First-principles data

At the PBEsol level, substitutional Pd on the Co site (site 3 of 4) in Co4Fe3 (space group I4mm) (25% Pd) (remark: doubtful) shows a density of states N(E) averaged over approximately E_F ± 0.4 eV of 1.002 states/eV per atom, a DOS spin polarization near E_F of -61.59 % and a net spin magnetization integrated over the cell of 13.58 Bohr magnetons. At the LDA level, the (11-20) surface of LuScO3 (lutetium scandate) (space group P3m1) (5.1 Å film) shows a mean NN distance of 2.003 angstrom, a film thickness (nucleus to nucleus) of 3.998 angstrom and a shortest interatomic distance d_min of 1.903 angstrom. As measured, bulk MgWO4 (wolframite, monoclinic, P2/c) has a band gap of 4.06 eV. At the HSE06@PBE level, the (001) surface of wolframite-type MgWO4 (space group P2/c) (4.9 Å film) shows a calculated E_g^dir of 6.318 eV. At the PET-OMat-S (machine-learned potential) level, NiCo2Mo2Si4 (space group P3m1) shows a volume per atom of 13.9 Å3/atom. According to PBEsol, Ge substituting for N (site 2 of 6) in InScN2 (space group Cm) (1 in 18) (remark: doubtful: the moment doesn't fit the electron count, so bands are partly filled on this k-mesh) has a net spin magnetization integrated over the cell of 0.771 Bohr magnetons and a maximum local spin moment of 0.128 Bohr magnetons. According to PBE, neutral interstitial Al in ordered In0.2Al0.8P (space group Cm) (30-atom cell) (remark: doubtful) has a net spin magnetization integrated over the cell of 0.338 Bohr magnetons and a maximum local spin moment of 0.008 Bohr magnetons. In experiments on ZnCu (Pm-3m), the band gap is 0 eV (metallic, no gap). At the PBEsol level, ZnCu (space group P4/mmm) shows a calculated energy band gap of 0.00 eV. Experimentally, Bi2O2Se (I4/mmm) has an ionisation energy of 5.1 eV (n-type, valence band level). According to HSEsol, the (100) surface of Bi2O2Se (space group I4/mmm) (7.7 Å film) has an ionisation energy of 5.43 eV. At the rev-vdW-DF2 level, I substituting for Se (site 1 of 5) in Hf2Mo2Se5Te3 (space group P3m1) (6.67% I) shows a density of states N(E) averaged over approximately E_F ± 0.4 eV of 0.505 states/eV per atom. At the r2SCAN level, the neutral Pb vacancy in Pb2Pd (space group I4/mcm) (24-atom cell) shows a density of states N(E) averaged over approximately E_F ± 0.4 eV of 0.465 states/eV per atom. As measured, ZnCO3 (R-3c) has a volume of 9.39 Å³/atom (diffraction). At the LDA level, smithsonite (zinc carbonate) (space group R-3c) shows a volume per atom of 9.0 Å3/atom. At the HSE06 level, a sheet of Ge4H (with F for the outermost H) shows a calculated energy band gap of 0.66 eV. As measured, SiC (P63mc) has a formation enthalpy of -66.6 kJ/mol (4H). At the AM05 level, 4H-silicon carbide (space group P63mc) (remark: doubtful: it includes the strain energy of another functional's geometry) shows a formation energy of -0.26 eV atom⁻¹. In the lab, CrI3 (R-3) shows an ordered moment of 3 μB (for Cr, 4 K, neutron powder diffraction). According to PBE+D3(BJ), CrI3 (chromium(III) iodide) (space group P3112) has a maximum local spin moment of 2.920 Bohr magnetons. At the PBEsol level, Pt2Mo-type Ni2V (001) (space group Immm) (3.8 Å film) shows a density of states N(E) averaged over approximately E_F ± 0.2 eV of 2.024 states/eV per atom. At the TPSS level, the neutral Ni vacancy (site 2 of 2) in Ni3CoSi8 (space group Pmmm) (24-atom cell, from the pure elements) (remark: doubtful: it includes the strain energy of another functional's geometry) shows a defect formation energy of 2.43 eV.